Calculated properties

PBE+D3(BJ) run on ordered ZnS0.5Se0.5 in P-4m2, -1% uniaxial strain along [100] finished: volume = 20.9 Å³ per atom
DFT (PBEsol) run on Hf2ZrTiN4 in C2/m, +4.5% shear strain between [001] and [010] finished: electronic density of states near the Fermi level (within about 0.2 eV) = 0.354 states/eV per atom, elastic strain energy = 12.06 meV atom⁻¹, shearing stress = 7.736 GPa
DFT (PBE) run on paraelectric LiNbO3 finished: a-axis length = 5.222 Å, cell length c = 13.78 Å, density ρ = 4.525 g/cc, average nearest-neighbour interatomic distance = 1.989 Å, shortest Nb nearest-neighbor distance = 1.995 Å; vs observed: a = 5.138, c = 13.499 Å (diffraction); LiNbO3 (R3c): density = 4700 kg/m³ (single crystal, trigonal 3m)
r2SCAN+D3(BJ) run on ordered Sc0.75Al0.25N in Pm finished: volume = 12.4 Å³ per atom
PBE+D3(BJ) run on S8SnZr3 in Imm2 finished: volume = 21.8 Å³ per atom
DFT (r2SCAN) run on RbV4O8 in Cm finished: magnetic moment = 0.39 μB/atom
GLLB-SC run on C2SiTi in P3m1 finished: calculated band gap = 1.86 eV
PBE0@PBE run on SSeW, 2D sheet (remark: doubtful) finished: conduction band minimum below the vacuum level = 3.21 eV
DFT-LDA run on AsBrZn2 in R3m, +2.25% uniaxial strain along [11-20], other dimensions held finished: elastic strain energy = 3.311 meV atom⁻¹, longitudinal stress in uniaxial tension (+) or compression (−) = 2.029 GPa
DFT (PBE) run on LaO6Sc2Y in R32, at 4 GPa finished: dilatation ΔV/V = -2.549 %
DFT (PBEsol) run on rutile SnO2 in P42/mnm, -1.5% uniaxial strain along [001] finished: a-axis length = 4.800 Å, cell length c = 3.168 Å, density ρ = 6.857 g/cc, average nearest-neighbour interatomic distance = 2.061 Å, shortest O–neighbor distance in the first coordination shell = 2.061 Å, distance from O to its farthest first-shell neighbor = 2.075 Å; vs observed: unstrained SnO2 (rutile type, P42/mnm): a = 4.75, c = 3.19 Å; unstrained SnO2 (tetragonal, P42/mnm): density = 7 g/cm³
BLYP run on NbO4Zr in P-4m2, +2.4% biaxial strain in the (001) plane finished: volume = 12.1 Å³ per atom